DFT results

Within PET-OMAD, harmonic, on a structure that the potential relaxed and DFT didn't, cubic SiP₂O₇ (Pa3̄) (remark: without LO-TO splitting) is found to have a maximum zone-center phonon frequency (no LO-TO splitting) of 1322 1/cm. Measurements on SiP2O7 (Pa-3) find a highest zone-centre phonon of 1234 cm⁻¹ (cubic, polycrystal, Ag mode, Raman spectroscopy).
Within DFT-PBEsol, tetragonal BaC₂ is found to have a length of lattice vector a of 4.315 Å and a unit-cell edge length c of 7.172 Å. When it is measured, a = 4.39, c = 7.05 Å.
rhombohedral LaAlO₃ (R3̄c) was studied in r2SCAN+D4, where its cell volume per atom equals 11 Å^3/atom. In the lab, it shows a volume of 11.05 Å³/atom (diffraction).
monoclinic Sn₂P₂Se₆ (P2₁/c) was studied in rev-vdW-DF2, where its formation energy from the elements equals -0.3 eV per atom.
Within r2SCAN+rVV10, ZnAl₂O₄ spinel is found to have a C33 of 309 GPa, a C44 of 149 GPa and a C66 of 149 GPa. Experimentally, it has a C44 of 139 GPa (spinel, single crystal, 298 K, Brillouin scattering).
Within vdW-DF3-opt2, monoclinic NiSO₄·H₂O (C2/c) (remark: in its own antiferromagnetic order) is found to have a total magnetic moment per atom of 0.0 μ_B/atom.
Within DFT-PBEsol, cubic CsSnCl3 (Pm-3m) is found to have a cell volume per atom of 34 Å^3/atom. In the lab, it shows a volume of 33.35 Å³/atom (diffraction).
Within r2SCAN+rVV10 with independent particles and HSE06's gap, where absorption reaches 1 per μm, orthorhombic barium indium selenide (Ba₂In₂Se₅) (Pbca) (cell and ions relaxed in r2SCAN+rVV10) is found to have a calculated optical gap E_opt of 2.50 eV.
Heusler Rh₂MnGe (Fm3̄m) was studied in BEEF-vdW, where its cell volume per atom equals 14 Å^3/atom.
Within SCAN, trigonal platinum selenide (PtSe₂) (P3̄m1) (remark: without LO-TO splitting) is found to have a maximum zone-center phonon frequency (no LO-TO splitting) of 233 1/cm.
Within HSE06+D3, Nb₂SnC MAX phase is found to have a length of lattice vector a of 3.195 Å and a unit-cell edge length c of 13.566 Å. In experiments on Nb2SnC (P63/mmc), a = 3.241, c = 13.802 Å.
enargite-type Cu₃PS₄ (at the r2SCAN geometry) was studied in HISS, where its calculated minimum direct band gap equals 2.90 eV.